First-principles data

| Compound | Symmetry | Functional | Result | measured |
|---|---|---|---|---|
| Cs2HfF6 | Fm-3m | PBE0 | computed smallest direct gap 9.98 eV; mass density 4.45 g/cm3 | - |
| TiIrGe | Pnma | r2SCAN | mass density 11.37 g/cm3; ΔE vs. competing phases -74 meV atom⁻¹; E_coh per atom 6.01 eV atom⁻¹; electronic DOS g(EF) 0.77 per eV per atom | - |
| MgTiB4 | P6/mmm | PBEsol | resistivity of a square wire of width 8 nm at room temperature 19.2 micro-ohm cm | - |
| RbNaMg2F6 | Amm2 | r2SCAN | net spin moment 0.00 μ_B/atom | - |
| ZrNiAl5 | P4/mmm | r2SCAN | volume 16.1 Å³ per atom | - |
| Cu2ICl | I-42d | HSE06 | computed smallest direct gap 2.58 eV | - |
| KGe2N3 | Cmc2_1 | a calculation of effective masses (r²SCAN on HSE06's structure, without spin-orbit coupling) | ⟨mh*⟩ (r²SCAN) 1.55 m_0; conduction-band density of states effective mass 0.26 m_0; minimum directional electron effective mass 0.25 m_0; electron effective mass in the heaviest direction 0.29 m_0; energy separation to the next conduction band at the CBM 1.89 eV; hole DOS mass 2.69 m_0 | - |
| IrI3F2 | C2/m | r2SCAN | minimum plasma energy over polarizations 0.60 eV; α_sol (flat surface) 58 %; −Re(ε)/Im(ε) at a wavelength of 633 nm 0.00; R at 633 nm 41 %; visible light transmission (VLT) at 10 nm film thickness 62 % | - |
| Hf2GaSb3 | P-4m2 | PBEsol | heat of formation -0.52 eV atom⁻¹ | - |
| NaNO2 | Imm2 | r2SCAN | volume 12.9 Å³ per atom | volume = 13.83 Å³/atom (diffraction) |
| YPt | Cmcm | phonons alone in PBEsol, at 300 K | 300 K mean free path of conduction electrons 8.3 nm | - |
| Sc2OsAg | Fm-3m | r2SCAN | computed energy gap 0.00 eV | - |